Computed values

According to GGA-PBEsol, Ti5Ge3 [P63/mcm] (-3% uniaxial strain along [1-100]) has a near-Fermi-level density of states (DOS, window half-width ≈ 0.4 eV) of 0.734 states/eV per atom, an elastic strain energy of 10.01 meV per atom and a uniaxial stress (tension positive) of -6.913 GPa. According to rVV10, molybdenum diboride [P63/mmc, #194] has a near-Fermi-level density of states (DOS, window half-width ≈ 0.4 eV) of 0.280 states/eV per atom. According to GGA-PBEsol, ZrWMo4N6 [P3m1, #156] (-1.5% uniaxial deformation along [1-100]) has a near-Fermi-level density of states (DOS, window half-width ≈ 0.4 eV) of 0.414 states/eV per atom, an elastic strain energy of 3.587 meV per atom and a uniaxial stress (tension positive) of -7.387 GPa. Experimentally, Li (Im-3m) has a Young's modulus of 10.7 GPa (298 K, Hill average of elastic constants measured by nanoindentation). Experimentally, Li (β (bcc, A2), Im-3m) has a shear modulus of 4.2 GPa. At the GGA-PBEsol level, fcc lithium shows a near-Fermi-level density of states (DOS, window half-width ≈ 0.4 eV) of 0.477 states/eV per atom, a G_VRH of 5.67 GPa, a VRH-averaged elastic modulus E of 14.97 GPa and an energy relative to the R-3m phase of 4.15 meV per atom. According to GGA-PBE, MgSb2O5 [Cmcm, #63] has a near-Fermi-level density of states (DOS, window half-width ≈ 0.4 eV) of 0.209 states/eV per atom. At the GGA-PBE level, Sn3Si4C5Ge2 [Cm, #8] (under 4.5 GPa pressure) shows a near-Fermi-level density of states (DOS, window half-width ≈ 0.4 eV) of 0.172 states/eV per atom. At the GGA-PBEsol level, Mn3Se2Te [P3m1] (on the lattice of Cu3Se2Te) shows a near-Fermi-level density of states (DOS, window half-width ≈ 0.4 eV) of 0.804 states/eV per atom, a spin polarization around the Fermi energy of -12.44 % and a largest atomic spin magnetic moment of 3.787 Bohr magnetons. At the revPBE level, In3Na5O4 [Pmm2, #25] (-0.5% uniaxial deformation along [010]) (remark: doubtful) shows a near-Fermi-level density of states (DOS, window half-width ≈ 0.4 eV) of 0.124 states/eV per atom. At the GGA-PBEsol level, Sc5RuN6 [P-3m1] shows a near-Fermi-level density of states (DOS, window half-width ≈ 0.4 eV) of 0.282 states/eV per atom. According to GGA-PBEsol, TaMo3S7Te [Cm, #8] has a near-Fermi-level density of states (DOS, window half-width ≈ 0.4 eV) of 0.243 states/eV per atom. According to LDA, SbB7N8 [Cmm2, #35] has a near-Fermi-level density of states (DOS, window half-width ≈ 0.4 eV) of 0.184 states/eV per atom. At the MS2 level, Ga4Al2N3As3 [P3m1, #156] ((0001) plane strained biaxially by -3%) shows a near-Fermi-level density of states (DOS, window half-width ≈ 0.4 eV) of 0.094 states/eV per atom. According to GGA-PBEsol, Rb4Au7Sn2 [R-3m, #166] (+1.5% uniaxial deformation along [0001]) has a near-Fermi-level density of states (DOS, window half-width ≈ 0.4 eV) of 0.247 states/eV per atom, an elastic strain energy of 0.781 meV per atom and a uniaxial stress (tension positive) of 0.585 GPa. According to GGA-PBEsol, TiV3O8 [P2/m, #10] ((001) plane strained biaxially by -1.5%) has a near-Fermi-level density of states (DOS, window half-width ≈ 0.4 eV) of 0.441 states/eV per atom, a spin polarization around the Fermi energy of 71.84 %, a largest atomic spin magnetic moment of 1.114 Bohr magnetons, an elastic strain energy of 4.448 meV per atom and an avg. in-plane stress (+ = tension) of -4.583 GPa. According to GGA-PBE, Pd2TeSe3 [P21, #4] (+1% strain along the [001] axis, no transverse cell relaxation) has a near-Fermi-level density of states (DOS, window half-width ≈ 0.4 eV) of 0.565 states/eV per atom. At the GGA-PBEsol level, Ru3Fe3S8 [R-3m] shows a near-Fermi-level density of states (DOS, window half-width ≈ 0.4 eV) of 1.038 states/eV per atom, a spin polarization around the Fermi energy of -25.88 % and a largest atomic spin magnetic moment of 1.859 Bohr magnetons. At the GGA-PBEsol level, HfSiC2 [P3m1, #156] shows a near-Fermi-level density of states (DOS, window half-width ≈ 0.4 eV) of 0.388 states/eV per atom. At the r²SCAN level, BaW6O18 [P6mm, #183] ((0001) plane strained biaxially by -1.5%) shows a near-Fermi-level density of states (DOS, window half-width ≈ 0.4 eV) of 0.144 states/eV per atom. At the r2SCAN+rVV10 level, GeBiGa3Te7 [P3m1, #156] ((0001) plane strained biaxially by +1.5%) (remark: doubtful: the average over energy may be far from the value at the Fermi level itself, and can even change the other way) shows a near-Fermi-level density of states (DOS, window half-width ≈ 0.4 eV) of 0.297 states/eV per atom. At the GGA-PBE level, Pb2PtMoCl12 [C2/m, #12] (remark: doubtful) shows a near-Fermi-level density of states (DOS, window half-width ≈ 0.4 eV) of 0.233 states/eV per atom, a spin polarization around the Fermi energy of 98.56 % and a largest atomic spin magnetic moment of 1.641 Bohr magnetons. At the GGA-PBEsol level, Cs4V2S5 [Cm] (-1.6% biaxial strain in the (010) plane) (remark: doubtful) shows a near-Fermi-level density of states (DOS, window half-width ≈ 0.4 eV) of 0.363 states/eV per atom and a spin polarization around the Fermi energy of 91.45 %. According to GGA-PBE, ZnGa4 [Ccce, #68] has a near-Fermi-level density of states (DOS, window half-width ≈ 0.4 eV) of 0.382 states/eV per atom. According to GFN1-xTB (tight binding), Si2CGe [P3m1, #156] ((0001) plane strained biaxially by +0.5%) has a near-Fermi-level density of states (DOS, window half-width ≈ 0.4 eV) of 0.100 states/eV per atom. At the r²SCAN level, Au2Ag7Sn3 [Amm2, #38] (under +2.4% shear between [010] and [100]) (remark: doubtful) shows a near-Fermi-level density of states (DOS, window half-width ≈ 0.4 eV) of 0.273 states/eV per atom. At the LDA level, CrMoN2 [Cm, #8] (remark: doubtful: the cells may differ in a second way, such as a distortion that only some of them made, so their differences needn't come from the stated change) shows a near-Fermi-level density of states (DOS, window half-width ≈ 0.4 eV) of 0.538 states/eV per atom. According to GGA-PBEsol, Ba3IrMn2O9 [R3m, #160] (remark: doubtful) has a near-Fermi-level density of states (DOS, window half-width ≈ 0.4 eV) of 0.304 states/eV per atom and a spin polarization around the Fermi energy of -43.65 %. According to SCAN, Ta4Co7Cu [C2/m, #12] ((100) plane strained biaxially by +1%) has a near-Fermi-level density of states (DOS, window half-width ≈ 0.4 eV) of 1.173 states/eV per atom, an elastic strain energy of 4.577 meV per atom and an avg. in-plane stress (+ = tension) of 4.862 GPa. At the LDA level, Fe3C [Pnma] (-1.5% biaxial strain in the (100) plane) shows a near-Fermi-level density of states (DOS, window half-width ≈ 0.4 eV) of 0.860 states/eV per atom, a spin polarization around the Fermi energy of -14.20 % and a largest atomic spin magnetic moment of 1.964 Bohr magnetons. According to r²SCAN, Zr2CN [P3m1] has a near-Fermi-level density of states (DOS, window half-width ≈ 0.4 eV) of 0.238 states/eV per atom and a total energy with respect to the P-3m1-ordered phase of -19.17 meV per atom. At the r²SCAN level, TiTaWCo9 [P3m1] (+1.2% uniaxial strain along [0001]) shows a near-Fermi-level density of states (DOS, window half-width ≈ 0.4 eV) of 0.840 states/eV per atom, an elastic strain energy of 2.240 meV per atom and a uniaxial stress (tension positive) of 5.503 GPa. At the GGA-PBEsol level, MnFe2Pt4Ni5 [Pmmm, #47] (-1% uniaxial deformation along [100]) shows a near-Fermi-level density of states (DOS, window half-width ≈ 0.4 eV) of 0.878 states/eV per atom, a spin polarization around the Fermi energy of -30.98 %, a largest atomic spin magnetic moment of 3.396 Bohr magnetons, an elastic strain energy of 0.732 meV per atom and a uniaxial stress (tension positive) of -1.851 GPa. According to LAK, Co3NiSi8 [Cmmm] (+4.5% uniaxial strain along [100]) has a near-Fermi-level density of states (DOS, window half-width ≈ 0.4 eV) of 0.258 states/eV per atom.